{"compound": "YPd2ZnGa2", "space_group": "P-3m1", "system": "(11-20) surface, 4.3 Å film", "method": "HSE06", "workfunction [eV]": 4.39}
{"compound": "AuCuSn2", "space_group": "P3m1, No. 156", "system": "arsenic at the tin position (site 4 of 8), site fraction 1/24", "method": "r2SCAN", "substitution energy E_sub [eV]": 0.46}
{"compound": "Pb3SnO", "space_group": "Pm-3m", "method": "PBEsol", "near-Fermi-level density of states (DOS, window half-width ≈ 0.4 eV) [states/eV per atom]": 0.283, "maximum zone-centre phonon frequency ω_max of the modelled cell [cm-1]": 100.6}
{"compound": "double perovskite Sr2LuBiO6(010) surface", "system": "11.9 Å slab", "method": "HSE12s+SOC", "theoretical minimum direct band gap [eV]": 2.700}
{"compound": "Sc2PtSn(010) surface", "space_group": "P2_1/m, No. 11", "system": "8.8 Å slab", "method": "MGGAC", "workfunction [eV]": 3.87}
{"compound": "TiAuAl2", "space_group": "P4/mmm, No. 123", "system": "zirconium at the titanium position, dopant: Zr, 25%", "method": "HISS", "near-Fermi-level density of states (DOS, window half-width ≈ 0.4 eV) [states/eV per atom]": 0.337}
{"compound": "BaMg2Au(001) surface", "space_group": "Cmcm, No. 63", "system": "12.6 Å slab", "method": "r2SCAN+SOC", "near-Fermi-level density of states (DOS, window half-width ≈ 0.2 eV) [states/eV per atom]": 0.577}
{"compound": "LiErNiSn", "space_group": "F-43m, No. 216", "method": "r2SCAN", "maximum local spin moment [μ_B]": 2.870}
{"compound": "YSc5S6(010) surface", "space_group": "C2/m, No. 12", "system": "11.0 Å slab", "method": "AM05", "remark": "doubtful", "near-Fermi-level density of states (DOS, window half-width ≈ 0.2 eV) [states/eV per atom]": 0.421}
{"compound": "Ca3Pd2Ag(110) surface", "space_group": "P4/mmm, No. 123", "system": "7.5 Å slab", "method": "PBEsol", "workfunction [eV]": 3.14}
{"compound": "Zr5Ru", "space_group": "P4/mmm, No. 123", "system": "neutral ruthenium vacancy defect, 24-atom host supercell, Zr-rich regime", "method": "PBEsol", "E_form [eV]": 0.78}
{"compound": "MnRuRh2Ga2", "space_group": "Cm, No. 8", "method": "r2SCAN", "net magnetic moment μ [μB/atom]": 0.67}
{"compound": "wurtzite boron nitride", "system": "selenium at the boron position, site fraction 1/24", "method": "r2SCAN-L", "total spin moment m_s of the cell [μ_B]": 1, "maximum local spin moment [μ_B]": 0.333}
{"compound": "yttrium(III) selenide (Y2Se3)", "space_group": "R-3c, No. 167", "method": "MACE-MPA-0 (machine-learned potential)", "mean atomic volume [Å3/atom]": 29.2}
{"compound": "BiAs3Se3O4", "space_group": "Amm2, No. 38", "method": "SCAN+rVV10", "remark": "doubtful: it includes the strain energy of another functional's geometry", "ΔH_f [eV per atom]": -0.54}
{"compound": "CaAg2S2(11-20) surface", "space_group": "P-3m1, No. 164", "system": "8.3 Å slab", "method": "r2SCAN+SOC", "theoretical minimum direct band gap [eV]": 1.343}
{"compound": "SrNi4SbAs2", "space_group": "P4/mmm, No. 123", "system": "neutral oxygen interstitial, 32-site supercell", "method": "PBEsol", "near-Fermi-level density of states (DOS, window half-width ≈ 0.4 eV) [states/eV per atom]": 0.704}
{"compound": "ordered Hf0.5Ti0.5Se1.5Te0.5", "space_group": "Pm, No. 6", "system": "2D form, 1-layer-thick film", "method": "r2SCAN+D3(BJ)", "mean nearest-neighbour (NN) spacing [Å]": 2.618, "height difference Δz between the highest and lowest atoms [Å]": 3.318, "lattice parameter a [Å]": 3.703, "cell length b [Å]": 6.436}
{"compound": "barium chromate (BaCrO4)", "space_group": "I4_1/amd, No. 141", "system": "(110) surface plane, 8.3 Å slab", "method": "PBEsol", "theoretical band gap E_g [eV]": 2.46, "experiment": "bulk BaCrO4 (Pnma): band gap = 2.6 eV"}
{"compound": "Ag2CdGeSe3Te", "space_group": "Cm, No. 8", "method": "PBEsol", "ΔH_f [eV per atom]": -0.21}
{"compound": "ScMnGe(001) surface", "space_group": "P4/nmm, No. 129", "system": "20.2 Å slab", "method": "HSE06", "near-Fermi-level density of states (DOS, window half-width ≈ 0.2 eV) [states/eV per atom]": 0.325, "spin polarization around the Fermi energy [%]": -63.23, "maximum local spin moment [μ_B]": 3.841}
{"compound": "AuNiBi", "space_group": "F-43m, No. 216", "system": "silver at the nickel position, site fraction 1/8", "method": "AM05", "remark": "doubtful: it includes the strain energy of another functional's geometry", "substitution energy E_sub [eV]": 0.40}
{"compound": "Sr2Sc2O5", "space_group": "C2/m, No. 12", "system": "neutral oxygen vacancy defect (4-fold site), 36-atom cell, chemical potentials of the pure elements", "method": "HSE06", "E_form [eV]": 6.28}
{"compound": "YCd7Se8", "space_group": "Fmm2, No. 42", "system": "closely spaced impurity pair", "method": "TM", "remark": "doubtful: it includes the strain energy of another functional's geometry", "defect pairing energy (negative when pairing is favourable) [eV]": 0.877}
{"compound": "SnNb2O6", "space_group": "C2/c", "system": "(001) surface, 8.3 Å film", "method": "PBEsol", "IP [eV]": 6.82}
{"compound": "Ga3Al2B3P8", "space_group": "P222, No. 16", "system": "germanium at the gallium position (site 2 of 2), site fraction 1/6", "method": "LDA", "theoretical widest gap in the density of states around E_F [eV]": 0.609, "theoretical E_gap (HOMO-LUMO) [eV]": 0.000}
{"compound": "chalcopyrite zinc tin nitride(110) surface", "system": "8.4 Å slab", "method": "HSE12", "theoretical minimum direct band gap [eV]": 1.833}
{"compound": "TaMoRh8", "space_group": "Cmmm", "method": "HSE06", "mean atomic volume [Å3/atom]": 14.1}
{"compound": "ordered Sc6IrTe1.5Se0.5", "space_group": "P-6, No. 174", "method": "r2SCAN", "near-Fermi-level density of states (DOS, window half-width ≈ 0.4 eV) [states/eV per atom]": 0.959, "alloy formation enthalpy from the P-62m parent compounds Sc6IrTe2 and Sc6IrSe2 [meV atom⁻¹]": 6.018}
{"compound": "pyrite-type FeTe2", "space_group": "Pa-3", "system": "(001) surface, 12.4 Å film", "method": "HISS", "theoretical band gap E_g [eV]": 1.71, "experiment": "bulk FeTe2 (Pnnm): band gap = 0.35 eV (electrical transport)"}
{"compound": "Co2Pt", "system": "(110) surface slab, ~7 Å slab cut parallel to {100} of the cubic parent structure, with Fe occupying the outermost Co sites", "method": "PBEsol", "net magnetic moment μ [μB/atom]": 1.65}
{"compound": "CaPt2O4", "space_group": "P4_2/mmc, No. 131", "system": "neutral platinum-on-calcium antisite defect, 28-atom cell, chemical potentials of the pure elements", "method": "r2SCAN+SOC", "remark": "doubtful: it includes the strain energy of another functional's geometry", "E_form [eV]": 7.75}